DFT results

[r²SCAN+U] Tl2MgMnF6 (Fm-3m, no. 225): maximum integrated spin magnetization within an atomic sphere = 4.30 Bohr magnetons
[hybrid DFT (HSE06)] Ba2CdTeO6 (R-3, no. 148): calculated smallest valence-to-conduction band separation at the same k-point = 2.92 eV, calculated band gap including spin-orbit coupling = 2.92 eV, calculated lowest direct bandgap including spin-orbit interaction = 2.92 eV [experimental value: Ba2CdTeO6 (I4/m): band gap 3.3 eV (powder, diffuse reflectance)]